Computed values

In experiments on MgO (Fm-3m), the bulk modulus is 162.8 GPa (rock salt, single crystal, 300 K, Brillouin light scattering with XRD). We ran PBE+U on magnesium monoxide and found that its bulk modulus is 151 GPa.

Measurements on unstrained SiC (4H, P63mc) find a hole mass of 1 m_e (300 K). We ran DFT (LDA) on 4H-carborundum (P63mc) (-1% biaxial strain in the (11-20) plane) and found that its hole eff. mass (directional harmonic avg.) is 0.654 m0, its strain energy per atom is 3.530 meV per atom and its ⟨σ_∥⟩ (tension positive) is -5.611 GPa.

We ran PET-OMat-S (machine-learned potential) on PtIrSi2 (Pmn21) (-1.5% uniaxial strain along [010]) and found that its strain energy per atom is 4.303 meV per atom and its uniaxial stress (tension positive) is -6.094 GPa.

We ran SevenNet-0 (machine-learned potential) on sodium lanthanum titanate (I-42m) and found that its lowest optical phonon frequency at Γ (imaginary shown as negative) is -104.0 cm⁻¹.